## AlInSe3 in R-3c
MACE-MPA-0 (machine-learned potential) results
volume: 23 Å³ per atom

## BaEuSi4 in P-3m1
PBE results
remark: without LO-TO splitting
top zone-centre optical mode: 407 cm-1

## HfSSe in P3m1, (0001) in-plane biaxial strain of +1%
rev-vdW-DF2 results
volume: 23 Å³ per atom

## RbVF3 in Pm-3m
RPBE results
maximum atom-resolved spin moment: 2.645 μB

## S8Sn3Ti in R-3m, biaxially strained by +2.25% in the (0001) plane, cell otherwise fixed
PBEsol results
mean nearest-neighbour distance: 2.508 Å
minimum distance from Sn to its nearest neighbors: 2.584 Å
distance from Sn to its farthest first-shell neighbor: 2.593 Å

## FeLaO3 in R-3c, relaxed from R3c
MACE-MPA-0 (machine-learned potential) results
ΔE (vs. R-3c phase): 0.00 meV atom⁻¹

## Mg5ZnO6 in P31m, +3% biaxial strain in the (10-10) plane, other dimensions held
HSE06@PBE results
calculated energy band gap: 4.5 eV

## ordered Zr0.75Ti0.25O2 in Pmm2
HSEsol results
calculated E_g (direct): 4.444 eV

## NbP in P-6m2
AM05 results
stiffness matrix element C33: 417.1 GPa
stiffness matrix element C44: 202.5 GPa

## MoS2, two-dimensional (2D) nanosheet, both in-plane lattice constants changed by -1.2%
PBE results
E_strained − E_unstrained: 4.494 meV atom⁻¹
mean in-plane 2D stress (positive = tensile): -2.088 N/m

## ordered Hf0.5Ti0.5O2 in Pmn2_1
LDA results
m_e*: 0.92 m₀

## TaWTe4, sheet, +2% biaxial strain in its plane
MS2 results
D(E) averaged from about 0.2 eV below to about 0.2 eV above E_F: 0.636 states/eV per atom
E_strained − E_unstrained: 7.433 meV atom⁻¹
mean in-plane 2D stress (positive = tensile): 1.610 N/m

## Cd4Mg3SeTe6 in Cm
optB86b-vdW results
harmonic average of the effective mass of holes over crystal directions: 0.284 m₀

## GeHfO4 in P-42_1m
PBEsol results
frequency of the lowest Γ-point optical mode (negative values denote imaginary frequencies): 91.21 cm-1
average ε_∞: 4.715
isotropically averaged refractive index n(λ → ∞): 2.171
Δn (n_e − n_o): 0.119

## La2O5Ti in Pnma
r2SCAN results
volume: 15 Å³ per atom
observed: volume = 15.32 Å³/atom (diffraction)

## GeIrRuSi in Pmn2_1
PBEsol results
D(E) averaged from about 0.2 eV below to about 0.2 eV above E_F: 0.319 states/eV per atom